First-principles data

When trigonal HgZn2S2Se (P3m1) is calculated with Stillinger-Weber (force field) (remark: without LO-TO splitting), the highest Γ-point phonon frequency is 433 cm^-1. Experimentally, AlN (F-43m) has a highest zone-centre phonon of 646 cm⁻¹ (film, infrared spectroscopic ellipsometry). When wurtzite AlN (+0.8% (10-10) biaxial strain) is calculated with PBE+D3(BJ) (remark: without LO-TO splitting), the highest Γ-point phonon frequency is 715 cm^-1. In the lab, HfO2 (monoclinic, P21/c) at ambient pressure shows a highest zone-centre phonon of 774 cm⁻¹ (highest Raman-active mode, Raman spectroscopy). We ran PBEsol on fluorite HfO2 (external pressure of 4 GPa) (remark: without LO-TO splitting) and found that its highest Γ-point phonon frequency is 599 cm^-1. When Au3In2Bi (C2/m) is calculated with PET-OMAD-S (machine-learned potential) (remark: without LO-TO splitting), the highest Γ-point phonon frequency is 134 cm^-1. When trigonal CdPbSSe (P3m1) is calculated with PBEsol (remark: without LO-TO splitting), the highest Γ-point phonon frequency is 271 cm^-1. Experimentally, unstrained ZnSe (zinc blende, F-43m) has a highest zone-centre phonon of 205 cm⁻¹ (powder, 300 K, Raman scattering). We ran PBE on wurtzite ZnSe (P63mc) (-2.4% (10-10) biaxial strain) (remark: without LO-TO splitting) and found that its highest Γ-point phonon frequency is 218 cm^-1. When monoclinic Hf4Zr2CN5 (Cm) is calculated with MACE-MPA-0 (machine-learned potential) (remark: without LO-TO splitting), the highest Γ-point phonon frequency is 526 cm^-1. We ran SevenNet-l3i5 (machine-learned potential) on tetragonal LiBiCr4O8 (I-4m2) (remark: doubtful; without LO-TO splitting) and found that its highest Γ-point phonon frequency is 617 cm^-1.